Ag3Zn3Sn2 in Pm, under -0.5% of biaxial strain in the (010) plane (on the ordered crystal's own axes)
functional: GGA-PBEsol
unit cell dimension a: 5.566 Å
b-axis lattice constant: 4.316 Å
c-axis lattice parameter: 6.093 Å

zirconium titanate in C2
functional: GGA-PBEsol
unit cell dimension a: 5.511 Å
b-axis lattice constant: 5.518 Å
c-axis lattice parameter: 5.715 Å
density ρ: 4.402 g/cc
avg. NN distance r_NN: 1.938 Å
cell angle beta (conventional cell): 118.2 °
measured: ZrTiO4 (orthorhombic, Pbcn): density = 5.15 g/cm³ (theoretical density from unit cell)

NbMnN in I4_1md
functional: GGA-PBE
unit cell dimension a: 4.215 Å
c-axis lattice parameter: 7.892 Å
density ρ: 7.667 g/cc
avg. NN distance r_NN: 2.079 Å
shortest interatomic distance d_min: 2.062 Å

SnGe2O6 in C2
functional: GGA-PBE
unit cell dimension a: 9.359 Å
b-axis lattice constant: 5.053 Å
c-axis lattice parameter: 5.954 Å
density ρ: 4.246 g/cc
avg. NN distance r_NN: 1.788 Å
cell angle beta (conventional cell): 90.27 °

HfTiVN3 in P3m1, O_N (next to 3 Hf and 3 Ti), 8.33% O
functional: r²SCAN
unit cell dimension a: 3.077 Å
c-axis lattice parameter: 7.324 Å
average distance from the impurity site to the 6 nearest atoms: 2.281 Å
relative change in mean atomic volume: 0.516 %

CaCu5-type YCo5, Zn_Co (6-fold site), 6.67% Zn
functional: GGA-PBEsol
unit cell dimension a: 4.852 Å
c-axis lattice parameter: 3.892 Å
average distance from the impurity site to the 6 nearest atoms: 2.429 Å
relative change in mean atomic volume: 0.949 %

silver subfluoride (Ag2F) in P-3m1, Na substituting for Ag, 25% Na
functional: r²SCAN
unit cell dimension a: 3.037 Å
c-axis lattice parameter: 5.712 Å
average distance from the impurity site to the 3 nearest atoms: 2.130 Å
relative change in mean atomic volume: 2.576 %

Zn2CdHg3Te6 in Cm
functional: r²SCAN
unit cell dimension a: 7.828 Å
b-axis lattice constant: 13.57 Å
c-axis lattice parameter: 7.460 Å
density ρ: 6.751 g/cc
avg. NN distance r_NN: 2.730 Å
cell angle beta (conventional cell): 90.01 °

In2AsP in P3m1, Zn substituting for In (next to 1 As and 3 P), 1 in 18
functional: r²SCAN
unit cell dimension a: 4.207 Å
c-axis lattice parameter: 6.963 Å
average distance from the impurity site to the 4 nearest atoms: 2.442 Å
relative change in mean atomic volume: -1.468 %

CuAl3 in R-3m
functional: GGA-PBEsol
unit cell dimension a: 2.794 Å
c-axis lattice parameter: 26.27 Å
density ρ: 4.054 g/cc
avg. NN distance r_NN: 2.635 Å
shortest interatomic distance d_min: 2.582 Å

YAgF4 in R-3m, Ca substituting for Y, 1 in 4
functional: GGA-PBE
unit cell dimension a: 3.928 Å
c-axis lattice parameter: 19.81 Å
average distance from the impurity site to the 8 nearest atoms: 2.385 Å
relative change in mean atomic volume: -3.556 %

GaBP2 in P3m1, Si_Ga, 1 in 9
functional: GGA-PBEsol
unit cell dimension a: 3.483 Å
c-axis lattice parameter: 5.882 Å
average distance from the impurity site to the 4 nearest atoms: 2.217 Å
relative change in mean atomic volume: -0.777 %

Al5P3Sb2 in I-4m2
functional: GGA-PBEsol
unit cell dimension a: 4.064 Å
c-axis lattice parameter: 28.67 Å

magnesium germanium nitride in P3m1, under -2.25% of biaxial strain in the (0001) plane (on the ordered crystal's own axes)
functional: GGA-PBEsol
unit cell dimension a: 3.141 Å
c-axis lattice parameter: 5.423 Å

MgGeCSe in Pmm2
functional: r²SCAN
unit cell dimension a: 3.397 Å
b-axis lattice constant: 3.740 Å
c-axis lattice parameter: 5.687 Å
density ρ: 4.319 g/cc
avg. NN distance r_NN: 2.146 Å
Se–neighbour distance averaged over the 4 closest atoms: 2.541 Å

Ga5AlP6 in Cm
functional: GGA-PBEsol
unit cell dimension a: 6.665 Å
b-axis lattice constant: 11.54 Å
c-axis lattice parameter: 6.665 Å
density ρ: 3.857 g/cc
avg. NN distance r_NN: 2.355 Å
cell angle beta (conventional cell): 109.5 °

CoAu3 in Pm-3m
functional: GGA-PBEsol
unit cell dimension a: 3.991 Å

TiMoSe4 in P-6m2, Bi_Mo, 1 in 4
functional: PBE+D3(BJ)
unit cell dimension a: 3.474 Å
c-axis lattice parameter: 12.27 Å
average distance from the impurity site to the 6 nearest atoms: 2.786 Å
relative change in mean atomic volume: 5.391 %

Li2MnO2F in Cc
functional: GGA-PBEsol
unit cell dimension a: 5.061 Å
b-axis lattice constant: 8.743 Å
c-axis lattice parameter: 5.053 Å
density ρ: 3.799 g/cc
avg. NN distance r_NN: 1.936 Å
cell angle beta (conventional cell): 110.5 °

YAl3O6 in C2/m
functional: GGA-PBE
unit cell dimension a: 10.78 Å
b-axis lattice constant: 3.287 Å
c-axis lattice parameter: 6.934 Å

SnGe13Si2 in P3m1, P_Ge (site 8 of 13), 1 in 39
functional: GGA-PBE
unit cell dimension a: 4.077 Å
c-axis lattice parameter: 26.75 Å
average distance from the impurity site to the 4 nearest atoms: 2.505 Å
relative change in mean atomic volume: -0.105 %

indium mononitride
functional: GGA-PBEsol
unit cell dimension a: 3.537 Å
c-axis lattice parameter: 5.714 Å
density ρ: 6.911 g/cc
avg. NN distance r_NN: 2.156 Å
shortest interatomic distance d_min: 2.156 Å
measured: a = 3.545, c = 5.703 Å (wurtzite, 298 K), density = 6.89 g/cm³ (298 K, Archimedean displacement)

HgZn3S4 in Pm, P substituting for S (site 3 of 4), under +2% of biaxial strain in the (010) plane ({11-20} on the underlying hexagonal axes), 1 in 16
functional: GGA-PBEsol
unit cell dimension a: 6.490 Å
b-axis lattice constant: 3.765 Å
c-axis lattice parameter: 6.861 Å
average distance from the impurity site to the 4 nearest atoms: 2.312 Å
relative change in mean atomic volume: -0.493 %

TiMoCN in P3m1
functional: GGA-PBE
unit cell dimension a: 2.910 Å
c-axis lattice parameter: 5.584 Å
density ρ: 6.888 g/cc
avg. NN distance r_NN: 2.169 Å
Mo–neighbour distance averaged over the 6 closest atoms: 2.160 Å

Co6Pd in C2/m
functional: GGA-PBEsol
unit cell dimension a: 7.907 Å
b-axis lattice constant: 3.535 Å
c-axis lattice parameter: 5.591 Å
density ρ: 9.871 g/cc
avg. NN distance r_NN: 2.415 Å
cell angle beta (conventional cell): 98.00 °

Sn2S3Te in R-3m, P_S, 1 in 12
functional: GGA-PBEsol
unit cell dimension a: 7.759 Å
c-axis lattice parameter: 17.48 Å
average distance from the impurity site to the 3 nearest atoms: 2.604 Å
relative change in mean atomic volume: 0.928 %

alpha-tin(II) oxide, In_Sn, 1 in 16
functional: r2SCAN+rVV10
unit cell dimension a: 3.773 Å
c-axis lattice parameter: 4.738 Å
average distance from the impurity site to the 4 nearest atoms: 2.316 Å
relative change in mean atomic volume: -1.541 %

LaRu2P2 in I4/mmm
functional: r²SCAN
unit cell dimension a: 4.025 Å
c-axis lattice parameter: 10.96 Å
measured: a = 4.025, c = 10.662 Å (ThCr2Si2-type tetragonal, powder X-ray diffraction)

SiGeC2, nanosheet
functional: GGA-PBE
unit cell dimension a: 3.178 Å
avg. NN distance r_NN: 1.811 Å
geometric thickness (center to center of the outermost atoms): 0.000 Å
Si–neighbour distance averaged over the 3 closest atoms: 1.800 Å
Ge–neighbour distance averaged over the 3 closest atoms: 1.871 Å

InAlPAs in Cm
functional: GGA-PBEsol
unit cell dimension a: 7.083 Å
b-axis lattice constant: 4.090 Å
c-axis lattice parameter: 7.062 Å
density ρ: 4.266 g/cc
avg. NN distance r_NN: 2.431 Å
In–neighbour distance averaged over the 4 closest atoms: 2.552 Å

Fe3Ni2 in R-3m
functional: GGA-PBEsol
unit cell dimension a: 3.968 Å
c-axis lattice parameter: 12.09 Å
density ρ: 8.605 g/cc
avg. NN distance r_NN: 2.393 Å
shortest interatomic distance d_min: 2.377 Å

cubic Rb2KGaF6, Cs_K, 1 in 4
functional: GGA-PBE
unit cell dimension a: 9.111 Å
average distance from the impurity site to the 6 nearest atoms: 2.674 Å
relative change in mean atomic volume: 4.648 %